Q: What does optPBE-vdW give for Heusler SnPd2Lu (shear strain of +2.25% between the [001] and [110] directions)?
A: The lowest optical phonon frequency at Γ (imaginary shown as negative) is 71.49 1/cm.

Q: What does r²SCAN give for rubidium hexafluorobromate (RbBrF6) (#166) (under biaxial strain of +1.5% in the (10-10) plane)?
A: The strain energy is 0.835 meV/atom and the average in-plane stress (tensile positive) is 0.513 GPa.

Task: estimate the GGA-PBEsol result for CrHfSi2C4 (#156) (constrained to the HfTaSi2C4 lattice).
Answer: lowest optical phonon frequency at Γ (imaginary shown as negative) 58.48 1/cm

Task: estimate the r²SCAN result for C2CuN2S2 (#14).
Answer: net magnetization 0.14 μ_B/atom

Q: What does r²SCAN give for TlHg2LiS4 (#121)?
A: The atomic volume is 24.9 Å3/atom.

Q: What does TASK give for aluminum niobate (AlNbO4) (#30) (remark: doubtful)?
A: The electron effective mass m* is 3.55 m₀.

Task: estimate the r²SCAN+SOC result for wolframite-type scandium niobate (#13).
Answer: theoretical Eg (direct) 4.044 eV
Experimentally, it has a band gap of 4.8 eV (monoclinic wolframite-type, powder, UV-vis diffuse reflectance).

Task: estimate the HSE12s result for Au2Pb5O8 (#139) (constrained to the Ba5Au2O8 lattice).
Answer: theoretical Eg (direct) 1.094 eV

Q: What does GGA-PBEsol give for scheelite zirconium germanate (under biaxial strain of -1.6% in the (100) plane)?
A: The theoretical VBM–CBM gap is 3.90 eV.

Q: What does r²SCAN give for GaRhRuHf (#216) (under biaxial strain of +1.5% in the (001) plane)?
A: The atomic volume is 15.4 Å3/atom.

Task: estimate the SevenNet-l3i5+D3(BJ) (machine-learned potential) result for K2In2As2O (C2/m).
Answer: B0 24 GPa

Q: What does HSE give for B2PAs (#115) (uniaxial [100] strain of -3.6%, laterally clamped)?
A: The theoretical VBM–CBM gap is 1.41 eV.

Task: estimate the r²SCAN result for AlGaSb2 (#25).
Answer: orientationally averaged effective hole mass (harmonic average) 0.133 m₀

Task: estimate the PET-OMat-S (machine-learned potential) result for MoTa4Nb (#156).
Answer: Hill-averaged shear modulus GH 31.97 GPa, E_VRH 90.87 GPa, elastic stiffness coefficient c11 230.8 GPa, elastic stiffness coefficient c12 172.7 GPa, elastic stiffness coefficient c13 174.2 GPa and elastic stiffness coefficient c33 223.3 GPa

Q: What does SevenNet-0 (machine-learned potential) give for Mo3RuCN (#44)?
A: The lowest optical phonon frequency at Γ (imaginary shown as negative) is -59.07 1/cm.

Task: estimate the r²SCAN result for Rb2SeCl4IBr (#107).
Answer: unit cell dimension a 7.490 Å, cell length c 10.27 Å, density 3.451 g cm⁻³, mean NN distance 2.760 Å, distance from selenium to the closest atom in its first coordination shell 2.424 Å and d_max from Se to its first coordination shell 2.762 Å

Task: estimate the r²SCAN result for MgCd2Zn4O7 (Cm) (remark: without LO-TO splitting).
Answer: top zone-centre optical mode 555 1/cm

Task: estimate the r²SCAN result for Al4AsSb3 (#115) (remark: without LO-TO splitting).
Answer: top zone-centre optical mode 354 1/cm

Task: estimate the PET-OMat-S (machine-learned potential) result for Ti2Ge (#194) (constrained to the Ti2Sn lattice) (remark: without LO-TO splitting).
Answer: top zone-centre optical mode 234 1/cm

Q: What does GGA-PBEsol give for GaInAsBi (#156)?
A: The elastic stiffness coefficient c33 is 85.60 GPa, the elastic stiffness coefficient c44 is 18.19 GPa, the νH is 0.307, the vL (polycrystal) is 3.398 km s⁻¹, the polycrystalline shear wave velocity is 1.794 km s⁻¹ and the Debye temperature derived from elastic moduli is 192.4 K.

Q: What does N12 give for TaAl2AsO8 (#65) (remark: doubtful: it includes the strain energy of another functional's geometry)?
A: The formation energy is -2.39 eV atom⁻¹.

Q: What does HSE give for Ga2InP3 (#12)?
A: The theoretical VBM–CBM gap is 1.20 eV.

Task: estimate the BLYP result for Al2In3P2As3 (#44) (remark: doubtful: the gap is so narrow that the bands may be crossed or inverted).
Answer: theoretical VBM–CBM gap 0.14 eV

Task: estimate the HSE result for Y2ZnPd3 (R-3m).
Answer: elastic stiffness coefficient c33 203.6 GPa, elastic stiffness coefficient c44 21.31 GPa, νH 0.340, vL (polycrystal) 4.367 km s⁻¹, polycrystalline shear wave velocity 2.149 km s⁻¹ and Debye temperature derived from elastic moduli 270.4 K

Task: estimate the OFR2 result for Ir2Sc3Mg (#123).
Answer: atomic volume 19.0 Å3/atom

Task: estimate the r²SCAN result for AgCd (#141) (remark: doubtful).
Answer: average vF 13.45 10⁵ m/s

Q: What does mBEEF give for In2SiS (#122)?
A: The formation energy is -0.20 eV atom⁻¹.

Task: estimate the SevenNet-l3i5 (machine-learned potential) result for Cs2Ga2SeTe3 (C2).
Answer: atomic volume 39.9 Å3/atom

Q: What does GGA-PBEsol give for Ga3P3Te4Se2 (#2) (remark: without LO-TO splitting)?
A: The top zone-centre optical mode is 223 1/cm.

Task: estimate the r²SCAN result for D022 VPt3 (I4/mmm) (+3% biaxial strain in the (100) plane) (remark: without LO-TO splitting).
Answer: top zone-centre optical mode 179 1/cm

Task: estimate the PET-MAD-S 1.6 (machine-learned potential) result for Cd2Sn2AsBiSb2 (#5).
Answer: formation energy -0.07 eV atom⁻¹

Q: What does HSE give for Sn4Rh4CaSr (#65)?
A: The atomic volume is 22.0 Å3/atom.